Calculated properties

crystal & symmetry & case & method & remark & result & measured \\
\hline
trigonal NbS₅Se₃Sn₃ & P3m1 & - & r2SCAN+D3(BJ) & - & density 5.131 g/cm³; mean distance to the nearest neighbour 2.618 Å; lattice constant a 3.571 Å; lattice constant c 24.80 Å; mean distance from the Sn site to its 6 nearest neighbours 2.639 Å & - \\
rhombohedral AlIn₄N₂Sb₃ & R3m & - & DFT (PBE) & - & density 5.563 g/cm³; mean distance to the nearest neighbour 2.419 Å; lattice constant a 4.130 Å; lattice constant c 53.33 Å; mean distance from the N site to its 4 nearest neighbours 2.367 Å & - \\
hexagonal Se₂Te₂VW & P6̄m2 & - & rev-vdW-DF2 & - & density 7.892 g/cm³; mean distance to the nearest neighbour 2.621 Å; lattice constant a 3.410 Å; lattice constant c 13.54 Å; mean distance from the V site to its 6 nearest neighbours 2.674 Å & - \\
cubic CdCl₃Cs & Pm3̄m & - & DFT (PBEsol) & - & density 4.125 g/cm³; mean distance to the nearest neighbour 2.822 Å; lattice constant a 5.212 Å; mean distance from the Cd site to its 3 nearest neighbours 2.606 Å & a = 5.2 Å (diffraction); CdCl3Cs (P63/mmc): density = 3.96 g/cm³ (single crystal, measured density) \\
tetragonal barium zirconium titanium oxide (Ba₂ZrTiO₆) & P4mm & at 6 GPa & DFT (PBEsol) & - & density 6.385 g/cm³; mean distance to the nearest neighbour 2.118 Å; shortest distance from Ti to another atom 1.820 Å & - \\
hexagonal Ru₂Co₃Ag₅ intermetallic & P6̄m2 & - & DFT (PBE) & - & density 10.26 g/cm³; mean distance to the nearest neighbour 2.638 Å; lattice constant a 2.758 Å; lattice constant c 22.55 Å; mean distance from the Ag site to its 12 nearest neighbours 2.854 Å & - \\
Ta6VSiC4 & P-6m2 & - & DFT (r2SCAN) & - & density 12.81 g/cm³; mean distance to the nearest neighbour 2.293 Å; lattice constant a 3.125 Å; lattice constant c 18.59 Å; mean distance from the Ta site to its first shell of neighbours 2.211 Å & - \\
orthorhombic zirconium tin telluride (ZrSnTe₄) & Cmmm & - & DFT (r2SCAN) & - & density 5.755 g/cm³; mean distance to the nearest neighbour 2.893 Å; lattice constant a 9.684 Å; lattice constant b 9.903 Å; lattice constant c 4.335 Å; mean distance from the Te site to its 3 nearest neighbours 2.923 Å & - \\
tetragonal Sb & P4/mmm & - & DFT (PBEsol) & - & density 7.036 g/cm³; mean distance to the nearest neighbour 3.047 Å; lattice constant a 3.071 Å; lattice constant c 3.047 Å; mean distance from the Sb site to its 6 nearest neighbours 3.063 Å & Sb (grey, R-3m): density = 6.68 g/cm³ (293 K) \\
trigonal CN₃TiW₃ & P3m1 & - & DFT (PBE) & - & density 13.13 g/cm³; mean distance to the nearest neighbour 2.157 Å; lattice constant a 2.881 Å; lattice constant c 11.49 Å; mean distance from the W site to its 6 nearest neighbours 2.198 Å & - \\
TaMo & R-3m & - & DFT (PBEsol) & - & density 13.63 g/cm³; mean distance to the nearest neighbour 2.728 Å; lattice constant a 3.061 Å; lattice constant c 12.47 Å; mean distance from the Ta site to its 6 nearest neighbours 2.728 Å & - \\
In5AlP2Sb4 & P3m1 & - & DFT (PBE) & - & density 4.992 g/cm³; mean distance to the nearest neighbour 2.686 Å; lattice constant a 4.477 Å; lattice constant c 22.04 Å; mean distance from the P site to its 4 nearest neighbours 2.621 Å & - \\
hexagonal Pb₃Se₂Te & P6̄m2 & - & DFT (PBEsol) & - & density 6.755 g/cm³; mean distance to the nearest neighbour 3.025 Å; lattice constant a 5.272 Å; lattice constant c 18.53 Å; mean distance from the Pb site to its 4 nearest neighbours 3.047 Å & - \\
NaTl-type LiZn & - & - & DFT (PBEsol) & doubtful & density 4.318 g/cm³; mean distance to the nearest neighbour 2.624 Å; lattice constant a 6.060 Å; mean distance from the Zn site to its 8 nearest neighbours 2.624 Å & a = 6.209 Å (B32 (NaTl type)) \\
SnF4 & P2/c & - & PBE+D3(BJ) & - & density 4.349 g/cm³; mean distance to the nearest neighbour 1.977 Å; lattice constant a 5.347 Å; lattice constant b 5.700 Å; lattice constant c 5.218 Å; β of the conventional cell 110.8 ° & SnF4 (I4/mmm): density = 4.78 g/cm³ (292 K) \\
CoTe2 & P-3m1 & - & rev-vdW-DF2 & - & density 7.780 g/cm³; mean distance to the nearest neighbour 2.546 Å; lattice constant a 3.760 Å; lattice constant c 5.477 Å; mean distance from the Co site to its 6 nearest neighbours 2.546 Å & a = 3.784, c = 5.403 Å (CdI2 type); CoTe2 (marcasite, Pnnm): density = 8 g/cm³ (from X-ray cell) \\
rock-salt CdS & Fm3̄m & rock-salt (B1) input geometry & PBE+D3(BJ) & - & density 6.019 g/cm³; mean distance to the nearest neighbour 2.711 Å; lattice constant a 5.422 Å; shortest distance from Cd to another atom 2.711 Å & a = 5.464 Å (powder); CdS (P63mc): density = 4.87 g/cm³ \\
cubic scandium molybdenum nitride (Sc₃MoN) & Pm3̄m & - & DFT (PBEsol) & - & density 4.949 g/cm³; mean distance to the nearest neighbour 2.354 Å; lattice constant a 4.347 Å; mean distance from the Mo site to its 12 nearest neighbours 3.074 Å & - \\
Ga3AlP4 & P3m1 & - & DFT (PBEsol) & - & density 3.702 g/cm³; mean distance to the nearest neighbour 2.355 Å; lattice constant a 3.840 Å; lattice constant c 12.65 Å; mean distance from the P site to its 4 nearest neighbours 2.358 Å & - \\
hexagonal hafnium tin nitride (Hf₃Sn₃N₈) & P6̄ & - & DFT (PBE) & - & density 6.918 g/cm³; mean distance to the nearest neighbour 2.048 Å; lattice constant a 8.933 Å; lattice constant c 3.486 Å; mean distance from the Hf site to its 4 nearest neighbours 2.051 Å & - \\
cubic PdCd₃ intermetallic & Pm3̄m & uniaxially strained by -1.5% along [001] & DFT (PBEsol) & - & density 10.24 g/cm³; mean distance to the nearest neighbour 2.931 Å; shortest distance from Pd to its first shell of neighbours 2.931 Å; longest distance from Pd to its first shell of neighbours 2.963 Å; mean transverse strain 0.698 % & - \\
rhombohedral bismuth ruthenium aluminum oxide (BiRuAl₂O₆) & R3 & - & DFT (PBEsol) & - & density 7.280 g/cm³; mean distance to the nearest neighbour 1.941 Å; lattice constant a 5.200 Å; lattice constant c 13.44 Å; mean distance from the Ru site to its 6 nearest neighbours 2.083 Å & - \\
CuPt-type As₂GaIn & - & - & DFT (PBE) & - & density 5.208 g/cm³; mean distance to the nearest neighbour 2.537 Å; lattice constant a 4.220 Å; lattice constant c 20.74 Å; mean distance from the As site to its 4 nearest neighbours 2.588 Å & - \\
layered LiCoO2 & R-3m & - & DFT (PBEsol) & - & density 5.149 g/cm³; mean distance to the nearest neighbour 1.951 Å; lattice constant a 2.815 Å; lattice constant c 13.80 Å; mean distance from the Li site to its 6 nearest neighbours 2.082 Å & density = 5.05 g/cm³ (layered rhombohedral), a = 2.813, c = 14.042 Å (layered R-3m, polycrystal, powder XRD Rietveld) \\
TiHfC2 & P63mc & - & DFT (LDA) & - & density 7.777 g/cm³; mean distance to the nearest neighbour 2.017 Å; lattice constant a 3.601 Å; lattice constant c 9.521 Å; mean distance from the Hf site to its 4 nearest neighbours 2.148 Å & - \\
2H-GaP & - & - & DFT (PBE) & - & density 4.004 g/cm³; mean distance to the nearest neighbour 2.382 Å; lattice constant a 3.883 Å; lattice constant c 6.396 Å; mean distance from the Ga site to its 4 nearest neighbours 2.385 Å & GaP (P63mc): a = 3.839, c = 6.34 Å (nanostructure, powder X-ray diffraction); GaP (zincblende, F-43m): density = 4.13 g/cm³ (300 K) \\
rhombohedral Ge₃Hf₃N₈ & R3 & - & DFT (PBEsol) & - & density 8.349 g/cm³; mean distance to the nearest neighbour 1.891 Å; lattice constant a 9.358 Å; lattice constant c 6.809 Å; mean distance from the Hf site to its 4 nearest neighbours 2.093 Å & - \\
rhombohedral PSbSiZn & R3m & - & DFT (PBE) & - & density 4.300 g/cm³; mean distance to the nearest neighbour 2.435 Å; lattice constant a 4.035 Å; lattice constant c 20.22 Å; mean distance from the Sb site to its 4 nearest neighbours 2.562 Å & - \\
tetragonal AlO₄Sb & P4̄2₁m & - & DFT (PBEsol) & - & density 5.646 g/cm³; mean distance to the nearest neighbour 1.902 Å; lattice constant a 4.712 Å; lattice constant c 5.635 Å; mean distance from the Sb site to its 6 nearest neighbours 1.984 Å & - \\
Ca3SiSe & P3m1 & - & DFT (PBE) & - & density 2.599 g/cm³; mean distance to the nearest neighbour 2.968 Å; lattice constant a 4.712 Å; lattice constant c 7.552 Å; mean distance from the Ca site to its 10 nearest neighbours 3.306 Å & - \\
Hf5TaN6 & P2/m & - & DFT (PBEsol) & - & density 14.35 g/cm³; mean distance to the nearest neighbour 2.226 Å; lattice constant a 5.479 Å; lattice constant b 3.158 Å; lattice constant c 7.742 Å; β of the conventional cell 90.01 ° & - \\
trigonal platinum tin tungsten selenide (PtSnWSe₆) & P3m1 & - & rev-vdW-DF2 & - & density 7.836 g/cm³; mean distance to the nearest neighbour 2.606 Å; lattice constant a 3.675 Å; lattice constant c 17.60 Å; mean distance from the Se site to its 3 nearest neighbours 2.607 Å & - \\